Cd substituting for Ge in α-cristobalite GeO2 (space group P41212) (12.5% Cd) was studied in r2SCAN, where its calculated largest gap near E_F equals 2.955 eV and its calculated energy gap between occupied and unoccupied states equals 0.367 eV. In the lab, undoped GeO2 (rutile, P42/mnm) shows a band gap of 4.68 eV (10 K, optical absorption).

Within r2SCAN, BaCa3Ag4Se2Te2F4 (space group I4mm) (remark: doubtful) is found to have a direction-averaged hole mass m_h (harmonic mean) of 0.546 m_0.